| Crystal | Symmetry | measured | Functional | Remark | Result |
|---|---|---|---|---|---|
| tetragonal Al₅Mn₂V | I4/mmm, no. 139 | - | r2SCAN meta-GGA | - | largest atomic moment 2.80 μB; magnetisation 0.48 T; size of the spin polarisation at Fermi level 47 %; lead of parallel spins over the best other order 31 meV per magnetic atom |
| orthorhombic VTi₂O₅ | Cmcm, no. 63 | - | HSE06 hybrid DFT | - | largest atomic moment 1.50 μB; magnetisation 0.38 T |
| tetragonal Pd₅Co₄ | I4/mmm, no. 139 | - | r2SCAN meta-GGA | - | largest atomic moment 2.17 μB; magnetisation 0.93 T; size of the spin polarisation at Fermi level 53 %; lead of parallel spins over the best other order 34 meV per magnetic atom |
| tetragonal Mn₂Sr₃O₇ | I4/mmm, no. 139 | - | r2SCAN meta-GGA | - | largest atomic moment 2.41 μB; magnetisation 0.00 T; lead of parallel spins over the best other order -80 meV per magnetic atom |
| calcium-ferrite-type CaCr₂O₄ | - | ordered moment = 2.88 μB (for Cr, 1.5 K, neutron powder diffraction) | r2SCAN meta-GGA | - | largest atomic moment 2.39 μB; magnetisation 0.00 T; lead of parallel spins over the best other order -24 meV per magnetic atom |
| Sr7YAl16Si16O64 | P-3 | - | r2SCAN meta-GGA | the magnetic order is undecided | largest atomic moment 0.32 μB; magnetisation 0.01 T; size of the spin polarisation at Fermi level 71 % |
| monoclinic InGdBr₆ | C2, no. 5 | - | r2SCAN+rVV10 | the magnetic order is undecided | largest atomic moment 6.97 μB; magnetisation 0.31 T; lead of parallel spins over the best other order 0.0 meV per magnetic atom |
| MnFe5 | Amm2 | - | r2SCAN meta-GGA | - | largest atomic moment 3.54 μB; magnetisation 2.73 T; size of the spin polarisation at Fermi level 61 %; lead of parallel spins over the best other order 25 meV per magnetic atom |
| hexagonal LaLiSb | P-6m2, no. 187 | - | r2SCAN+rVV10 | - | largest atomic moment 0.31 μB; magnetisation 0.13 T; size of the spin polarisation at Fermi level 37 %; lead of parallel spins over the best other order 7 meV per magnetic atom |
| Ti2Zn2In | Cmmm | - | r2SCAN meta-GGA | the magnetic order is undecided | largest atomic moment 0.47 μB; magnetisation 0.00 T; size of the spin polarisation at Fermi level 0.00 %; lead of parallel spins over the best other order -2 meV per magnetic atom |
| tetragonal In₃₁MnO₃₂ | I4mm, no. 107 | - | HSEsol | the magnetic order is undecided | largest atomic moment 3.19 μB; magnetisation 0.04 T |
| olivine MnMgGeO₄ | - | - | r2SCAN+U | - | largest atomic moment 4.24 μB; magnetisation 0.00 T; lead of parallel spins over the best other order -15 meV per magnetic atom |
| tetragonal Bi₃Ba₅O | I4/mcm, no. 140 | - | r2SCAN meta-GGA | - | largest atomic moment 0.22 μB; magnetisation 0.00 T; lead of parallel spins over the best other order -6 meV per magnetic atom |
| FeTi15S32 | C2 | - | r2SCAN meta-GGA | - | largest atomic moment 3.24 μB; magnetisation 0.00 T; size of the spin polarisation at Fermi level 0.00 %; lead of parallel spins over the best other order -6 meV per magnetic atom |
| monoclinic TcSn₇Ag₃₂Se₃₂ | Cm, no. 8 | - | r2SCAN+rVV10 | the magnetic order is undecided | largest atomic moment 1.75 μB; magnetisation 0.00 T; lead of parallel spins over the best other order -1 meV per magnetic atom |
| triclinic Pd₂Co₁₃ | P-1, no. 2 | - | r2SCAN meta-GGA | - | largest atomic moment 2.09 μB; magnetisation 1.74 T; size of the spin polarisation at Fermi level 68 %; lead of parallel spins over the best other order 68 meV per magnetic atom |